Simulation summary

LiPbCl3 (Pm) | optB86b-vdW | conduction-band effective mass: 0.61 m_e
HfMnF₆ (Fm3̄m) | HSE06 | calculated density: 4.120 g/cm3 | mean nearest-neighbour distance: 2.017 Å | a-axis length: 8.243 Å | average distance from the Hf site to its 6 nearest neighbors: 2.003 Å; vs experiment: density = 4.25 g/cm³ (X-ray density, X-ray powder diffraction)
CuAg₂Pt₃ (P3̄m1), +2% uniaxial strain along [11-20], other dimensions held | HSE06 | N(E) within ~0.2 eV of E_F: 0.319 states/eV per atom | energy relative to the unstrained structure: 5.560 meV atom⁻¹ | stress along the uniaxial loading direction (positive for tension): 5.816 GPa
BeCaSbH (P3m1) | AM05 (remark: without LO-TO splitting) | highest phonon wavenumber at q = 0 (without LO–TO splitting): 1482 1/cm
Cu₃Ti (P4/mmm) | BEEF-vdW | single-crystal elastic constant C13: 109.9 GPa | single-crystal elastic constant C33: 143.8 GPa | single-crystal elastic constant C44: 78.51 GPa | ν_VRH: 0.363 | polycrystalline longitudinal sound velocity: 4.683 km s⁻¹ | v_t (polycrystal): 2.172 km s⁻¹
MgMoCu2 (P4/mmm) | LDA | V/N: 13.4 Å³ per atom
Nb₃TaN₄ (Cm) | r2SCAN | V/N: 10.8 Å³ per atom
Tl2HSCl (P4mm) | PET-OMat-S (machine-learned potential) | formation energy per atom: -0.59 eV/atom
B₄P₂AsSb (Pmm2), at 15 GPa | r2SCAN | V/N: 12.5 Å³ per atom
OsSc₂Zn₃ (P4/mmm) | WC | calculated bandgap energy: 0.00 eV
V2CdCl6 (C2/m) | r2SCAN+D3(BJ) (remark: not the ground state) | net magnetic moment μ: 0.67 μ_B/atom
NiCo₃Rh₂ (C2/m), +1% uniaxial strain along [001] | HSE12s | V/N: 13.5 Å³ per atom
Pb4SnTe5 (R-3m), -3% biaxial strain in the (0001) plane | MACE-MPA-0 (machine-learned potential) | energy relative to the unstrained structure: 10.55 meV atom⁻¹ | avg. in-plane stress (+ = tension): -1.630 GPa
WAu4 (R-3m) | PET-OMat-S (machine-learned potential) | V/N: 17.4 Å³ per atom
cubic perovskite potassium zinc fluoride | LDA | V/N: 12.7 Å³ per atom; vs experiment: volume = 13.29 Å³/atom (diffraction)
α-tungsten trioxide (P4/nmm), +4.5% shear strain between [001] and [110] | optB88-vdW | energy relative to the unstrained structure: 5.120 meV atom⁻¹ | shear stress component: 2.657 GPa